[PBEsol] In3N2As (P3m1): electron-phonon resistivity at 300 K = 58.7 uOhm cm
[r2SCAN] TaVN2 (P-6m2): electron-phonon resistivity at 300 K = 26.8 uOhm cm
[r2SCAN] NaCl-type scandium antimonide: electron-phonon resistivity at 300 K = 16.6 uOhm cm
[PBEsol] AuPd2In (P-3m1), on the lattice of AuAg2In: electron-phonon resistivity at 300 K = 13.4 uOhm cm
[r2SCAN] AlB2-type zirconium diboride, +0.8% [11-20] uniaxial strain: electron-phonon resistivity at 300 K = 5.3 uOhm cm [observed: unstrained ZrB2 (P6/mmm): resistivity = 9 μΩ cm]
[PBEsol] LaB6 (Pm-3m): electron-phonon resistivity at 300 K = 6.9 uOhm cm [observed: resistivity = 15 μΩ cm (simple cubic, CsCl-type, 293 K)]
[PBEsol] TiCuAl (I4mm): electron-phonon resistivity at 300 K = 23.0 uOhm cm
[r2SCAN] B2 AuMg (Pm-3m): electron-phonon resistivity at 300 K = 5.8 uOhm cm
[PBEsol] NbWC (Pmn21): electron-phonon resistivity at 300 K = 17.9 uOhm cm
[r2SCAN] ordered Zr0.75Hf0.25 (Pm-3m): electron-phonon resistivity at 300 K = 35.3 uOhm cm
[PBEsol] CsCl-type ruthenium aluminide, biaxially strained by -2.25% in the (111) plane, cell otherwise fixed: electron-phonon resistivity at 300 K = 5.8 uOhm cm [observed: unstrained RuAl (Pm-3m): resistivity = 14.3 μΩ cm (polycrystal, 300 K, van der Pauw)]
[PBEsol] CaF2-type cobalt disilicide, P = 5 GPa: electron-phonon resistivity at 300 K = 8.4 uOhm cm [observed: CoSi2 (fluorite, Fm-3m) at ambient pressure: resistivity = 15 μΩ cm (298 K, approximate)]
[PBEsol] lutetium (P63/mmc), +2% [0001] uniaxial strain: electron-phonon resistivity at 300 K = 43.7 uOhm cm [observed: unstrained Lu (hexagonal, P63/mmc): resistivity = 58.2 μΩ cm (290 to 300 K)]
[PBEsol] tetragonal zirconium dihydride, -1.2% [100] uniaxial strain: electron-phonon resistivity at 300 K = 14.0 uOhm cm
[PBEsol] Pt3In (Pm-3m), at the lattice parameters of Ag3In: electron-phonon resistivity at 300 K = 39.9 uOhm cm
[PBEsol] TiAl3-type TaGa3, +2.4% biaxial strain parallel to (001): electron-phonon resistivity at 300 K = 39.6 uOhm cm